Computed values

With GGA-PBEsol, we obtain for a (110) slab of Ir4ScY3 in P4/mmm (4.6 Å film) a theoretical band gap of 0.00 eV. With HSE, we obtain for Sc3Ru2Al in P4/mmm a theoretical band gap of 0.00 eV. Calculations on a (101) slab of CoGe3Ti4 in I4/mcm (8.8 Å film) with HSE yield a theoretical band gap of 0.00 eV. With HISS, we obtain for the (100) surface of PtAg2 in P2/m (20.8 Å film) a theoretical band gap of 0.00 eV. With HSE, we obtain for a (001) slab of CuKS in Pnma (15.5 Å film) a theoretical band gap of 2.41 eV. With PBEsol+DMFT, we obtain for a (11-20) slab of Co5FePd in R3m (3.8 Å film) a theoretical band gap of 0.00 eV. With r²SCAN, we obtain for Cr2W in P63/mmc a theoretical band gap of 0.00 eV. With HSE, we obtain for a (001) slab of KNaSe2Zn in C2/c (8.1 Å film) a theoretical band gap of 2.81 eV. With HSE, we obtain for a (100) slab of GeIr in Pnma (8.3 Å film) a theoretical band gap of 0.00 eV. In the lab, bulk GeIr (Pnma) shows a band gap of 0 eV (a metal, no gap). With HSE, we obtain for AlAs3Ga4Sb2 in Cm a theoretical band gap of 0.35 eV. With HSE, we obtain for a (001) slab of YZn6Zr5 in Immm (21.2 Å film) a theoretical band gap of 0.00 eV. With HSE, we obtain for InNbO3 in R-3 a theoretical band gap of 1.09 eV.